Calculated properties

formula & space group & system & theory & remark & result & experiment \\
\hline
TiHfSi$_{2}$ & Pmn2$_{1}$, orthorhombic & +1% uniaxial deformation along [100] & DFT (PBEsol) & - & volume 15.7 Å³ per atom & - \\
Ti7Nb2 & P-6m2 & +1.6% uniaxial strain along [0001], other dimensions held & DFT (PBE) & - & calculated band gap 0.00 eV & - \\
B2 AlRu & - & at p = 3 GPa & DFT (r2SCAN) & - & lattice constant a 2.969 Å; density 8.124 g/cm³; mean distance to the nearest neighbour 2.571 Å; shortest distance from Al to its first shell of neighbours 2.571 Å; longest distance from Al to its first shell of neighbours 2.571 Å; change in volume -1.300 % & AlRu (Pm-3m) at ambient pressure: a = 2.992 Å (diffraction); AlRu (B2, Pm-3m) at ambient pressure: density = 7.95 g/cm³ \\
alpha-GaPO$_{4}$ & - & (0001) plane strained biaxially by +3.6% & DFT-LDA & - & energy relative to the unstrained cell 5.510 meV/atom; mean in-plane stress, positive in tension 2.270 GPa & - \\
ZnCd$_{2}$Se$_{3}$ & P3m1, trigonal & - & HSE06@PBE & - & calculated smallest direct gap 1.517 eV & ZnCd2Se3 (alloy, P63mc): band gap = 1.99 eV (295 K, photoluminescence) \\
MoTi$_{3}$N$_{2}$ & Imm2, orthorhombic & (100) plane strained biaxially by -1% & DFT (r2SCAN) & - & longest distance from Ti to its first shell of neighbours 2.109 Å; strain normal to the (100) plane 0.984 % & - \\
ZrHfF$_{8}$ & P2, monoclinic & - & PET-MAD-S 1.6+D3(BJ) (machine-learned potential) & - & formation energy -4.01 eV per atom & - \\
Hf4ZrC2N3 & Imm2 & - & DFT-LDA & - & density of states within about 0.2 eV of the Fermi level 0.246 states/eV per atom & - \\
Al$_{2}$TlCAs & P4mm, tetragonal & using the TlAl$_{2}$CP cell parameters & DFT-LDA & doubtful & density of states within about 0.2 eV of the Fermi level 0.171 states/eV per atom & - \\
LaB$_{6}$ & Pm$\bar{3}$m, cubic & (111) plane strained biaxially by -1% & DFT (r2SCAN) & - & calculated band gap 0.00 eV & - \\
PdFe & R$\bar{3}$m, rhombohedral & ferromagnetically ordered & DFT (PBE) & - & magnetic moment 1.60 μB per atom & Fe0.5Pd0.5 (alloy, Fm-3m): saturation moment per atom = 1.586 μB \\
Zn$_{5}$SSe$_{4}$ & R3m, rhombohedral & (0001) plane strained biaxially by +0.5% & WC & - & electron effective mass 0.11 electron masses & - \\
KMgAs & P4/nmm & +3% biaxial strain in the (100) plane & PET-OMAD-S (machine-learned potential) & without LO-TO splitting & highest zone-center phonon 284 cm⁻¹ & - \\
2H-ZnS & - & sheared by +1.2% between the [11$\bar{2}$0] and [1$\bar{1}$00] axes & Stillinger-Weber (force field) & - & energy relative to the unstrained cell 0.198 meV/atom; shear stress 0.250 GPa & - \\
Ca$_{2}$H$_{3}$NO$_{6}$ & P$\bar{6}$2m, hexagonal & - & PBEsol+D3(BJ)-ATM & doubtful: it includes the strain energy of another functional's geometry & formation energy -1.71 eV per atom & - \\
MnZrO3 & R-3 & - & DFT (PBE) & - & largest spin moment on one atom 4.401 μB & - \\
Ni$_{2}$PtAl$_{9}$ & P4/mmm, tetragonal & - & DFT (PBE) & - & density of states within about 0.4 eV of the Fermi level 0.439 states/eV per atom & - \\
ZnMnTe$_{2}$ & Cm, monoclinic & (010) plane strained biaxially by +1.5% & DFT-LDA & - & largest spin moment on one atom 4.598 μB & - \\
SnS$_{2}$ & - & atomically thin sheet & DFT-LDA & - & lattice constant a 3.619 Å; mean distance to the nearest neighbour 2.555 Å; height between the outermost atoms 2.940 Å & - \\
HfFe$_{2}$BaO$_{6}$ & P4/mmm, tetragonal & using the BaAl$_{2}$HfO$_{6}$ cell parameters & DFT (PBEsol) & - & density of states within about 0.2 eV of the Fermi level 0.507 states/eV per atom; spin polarisation near the Fermi level -48.61 %; largest spin moment on one atom 1.794 μB & - \\
Mn$_{2}$RbKO$_{3}$ & R$\bar{3}$m, rhombohedral & at p = 3 GPa & PET-OMat-S (machine-learned potential) & - & volume 21.9 Å³ per atom & - \\
Ni$_{2}$CdCl$_{6}$ & - & atomically thin sheet, using the MnNi$_{2}$Cl$_{6}$ cell parameters & vdW-DF2 & - & electron affinity 5.84 eV & - \\
L12 ScIr3 & Pm-3m & - & DFT (PBEsol) & - & density of states within about 0.2 eV of the Fermi level 1.021 states/eV per atom; mean Fermi velocity 4.028 10⁵ m/s; shear modulus (Hill average) 128.0 GPa; Young's modulus (Hill average) 332.2 GPa; elastic constant C11 372.7 GPa; elastic constant C12 224.8 GPa & - \\
double perovskite MoCoBa$_{2}$O$_{6}$ & - & - & DFT (PBE) & - & density 6.509 g/cm³; mean distance to the nearest neighbour 2.150 Å; lattice constant a 8.125 Å; mean distance from the Co site to its 6 nearest neighbours 2.114 Å & a = 8.086 Å \\